DFT results

Task: estimate the r2SCAN result for Ga₃V₂Ti [Cmmm] (ε_[010] = -2.4%, uniaxial).
Answer: lattice parameter a 3.844 Å, lattice parameter b 11.03 Å, lattice parameter c 4.014 Å, ρ_calc 7.005 g/cm3, mean NN distance 2.630 Å and shortest bond length from Ga to its first coordination sphere 2.638 Å

Q: What does r2SCAN give for SnGaCo₂Fe₈ [I4/mmm]?
A: The lattice parameter a is 4.241 Å, the lattice parameter c is 16.71 Å, the ρ_calc is 8.321 g/cm3 and the mean NN distance is 2.510 Å.

Q: What does r2SCAN give for ordered GaAs₀.₂Sb₀.₈ [Imm2]?
A: The lattice parameter a is 4.278 Å, the lattice parameter b is 21.36 Å, the lattice parameter c is 6.027 Å, the ρ_calc is 5.490 g/cm3 and the mean NN distance is 2.578 Å.

Experimentally, InK3P2 (Ibam) has a = 7.658, b = 14.489 Å (diffraction, on the paper's own axes) and a density of 2.58 g/cm³ (orthorhombic, X-ray density).
Task: estimate the r2SCAN result for InK₃P₂ [Ibam].
Answer: lattice parameter a 7.677 Å, lattice parameter b 14.50 Å, lattice parameter c 6.801 Å, ρ_calc 2.580 g/cm3 and mean NN distance 2.944 Å

Q: What does r2SCAN give for Pt₄Zr₃Sb₄ [I-42m]?
A: The lattice parameter a is 6.382 Å, the lattice parameter c is 12.54 Å, the ρ_calc is 10.02 g/cm3 and the mean NN distance is 2.714 Å.

Q: What does r2SCAN give for ordered Cd₀.₂Mg₀.₈O [I-4m2]?
A: The lattice parameter a is 3.286 Å, the lattice parameter c is 23.45 Å, the ρ_calc is 3.798 g/cm3, the mean NN distance is 1.998 Å, the shortest bond length from Mg to its first coordination sphere is 1.971 Å and the first-shell Mg bond distance (max.) is 1.985 Å.

Task: estimate the PBEsol result for Sn2SeTe [Pmmn].
Answer: lattice parameter a 4.324 Å, lattice parameter b 6.141 Å, lattice parameter c 8.640 Å, ρ_calc 6.427 g/cm3 and mean NN distance 2.999 Å

Task: estimate the HSE06 result for Li2InGaS4 [I-4].
Answer: lattice parameter a 5.638 Å, lattice parameter c 10.77 Å, ρ_calc 3.168 g/cm3 and mean NN distance 2.348 Å

Task: estimate the r2SCAN result for Cd₆STe₅ [C222].
Answer: lattice parameter a 6.450 Å, lattice parameter b 19.28 Å, lattice parameter c 6.446 Å, ρ_calc 5.570 g/cm3 and mean NN distance 2.727 Å

Task: estimate the r2SCAN result for Sc₃LuS₄F₄ [I4mm] (+0.75% (110) biaxial strain).
Answer: lattice parameter a 5.064 Å, lattice parameter c 13.36 Å, ρ_calc 4.983 g/cm3, mean NN distance 2.439 Å, shortest bond length from Sc to its first coordination sphere 2.308 Å and first-shell Sc bond distance (max.) 2.368 Å

Task: estimate the r2SCAN result for ordered In₀.₂Ga₀.₂Al₀.₆N [R3m].
Answer: lattice parameter a 3.189 Å, lattice parameter c 39.47 Å, ρ_calc 4.807 g/cm3, mean NN distance 1.913 Å, shortest bond length from Ga to its first coordination sphere 1.956 Å and first-shell Ga bond distance (max.) 1.961 Å

Q: What does HSE06 give for Ga₂In₄P₃As₃ [P3m1]?
A: The lattice parameter a is 4.143 Å, the lattice parameter c is 20.37 Å, the ρ_calc is 5.025 g/cm3, the mean NN distance is 2.490 Å, the shortest bond length from In to its first coordination sphere is 2.543 Å and the first-shell In bond distance (max.) is 2.639 Å.

Task: estimate the r2SCAN result for RhNbGe [F-43m].
Answer: lattice parameter a 5.941 Å, ρ_calc 8.504 g/cm3 and mean NN distance 2.572 Å

Q: What does r2SCAN give for In₂AlCo₄Ge [Pmmm] (+4.5% (001) biaxial strain)?
A: The lattice parameter a is 3.137 Å, the lattice parameter b is 4.414 Å, the lattice parameter c is 8.184 Å, the ρ_calc is 8.281 g/cm3, the mean NN distance is 2.545 Å and the shortest bond length from Co to its first coordination sphere is 2.469 Å.

Task: estimate the HSE06+D3 result for InCl₂Br [C2/m].
Answer: lattice parameter a 6.470 Å, lattice parameter b 11.59 Å, lattice parameter c 6.540 Å, ρ_calc 3.773 g/cm3, mean NN distance 2.570 Å and ∠(a, c) of the conventional cell 107.5 deg

Task: estimate the r2SCAN result for Cs₂H₂FCl₃ [Fmm2] (ε_[100] = +1.2%, uniaxial).
Answer: lattice parameter a 8.856 Å, lattice parameter b 9.986 Å, lattice parameter c 10.24 Å, ρ_calc 2.883 g/cm3, mean NN distance 1.936 Å and shortest bond length from Cs to its first coordination sphere 3.501 Å